Computed values

[PET-OMat-S (machine-learned potential)] C3GeSi3Sn [#156] (remark: without LO-TO splitting): top optical phonon = 796 cm⁻¹
[GFN1-xTB (tight binding)] SSe6TeW4 [#8], -0.75% biaxial strain parallel to (100): volume = 18.4 Å³ per atom
[HSE06@PBE] rutile GeO2 [P42/mnm], +0.8% biaxial strain in the (001) plane: calculated band gap = 3.81 eV [experimental value: unstrained GeO2 (rutile, P42/mnm): band gap 4.68 eV (10 K, optical absorption)]
[DFT (r2SCAN)] IrMn6Ni [#123] (remark: doubtful): net moment = 1.20 μB per atom
[PET-OMat-S (machine-learned potential)] NiPdSn2 [#26]: energy of formation = -0.35 eV per atom
[DFT (PBE)] TaVCSi [R3m]: energy of formation = -0.40 eV per atom
[DFT (PBE)] Ba3HfO9Sn2 [#123]: energy of formation = -2.58 eV per atom
[EAM (force field)] Al2NiTa [#119] (remark: doubtful: it relaxed to a cell whose proportions differ from the given one's by over 8%): lowest optical phonon at the zone centre (negative if imaginary) = 126.5 cm⁻¹
[DFT (PBEsol)] Co4MnNi3 [#115], -3% biaxial strain parallel to (100): density of states within about 0.2 eV of the Fermi level = 0.988 states/eV per atom, spin polarisation near the Fermi level = -17.90 %, largest spin moment on one atom = 2.859 μB, energy relative to the unstrained cell = 18.41 meV/atom, mean in-plane stress, positive in tension = -9.943 GPa
[SevenNet-l3i5 (machine-learned potential)] CuNd2O4 [#139]: volume = 13.9 Å³ per atom [experimental value: volume 13.53 Å³/atom (diffraction)]
[rSCAN] CdO, 2D sheet, isotropic in-plane strain of +2.4%: electron affinity = 4.28 eV
[DFT (PBEsol)] ClCrN2Zr [#22]: density = 4.605 g/cm³, mean distance to the nearest neighbour = 2.035 Å, lattice constant a = 5.021 Å, lattice constant b = 5.087 Å, lattice constant c = 11.67 Å, mean distance from the Cr site to its 2 nearest neighbours = 1.864 Å
[DFT (PBEsol)] PtSiTi [#62], +2% biaxial strain parallel to (010): lowest optical phonon at the zone centre (negative if imaginary) = 76.77 cm⁻¹
[HSE06@PBE] CO2Sn2 [#119]: calculated band gap = 1.25 eV
[DFT (PBE)] Hf2KO6Sc [#25]: volume = 14.0 Å³ per atom
[MACE-MPA-0+D3(BJ) (machine-learned potential)] AgInO6P2 [#5]: volume = 13.9 Å³ per atom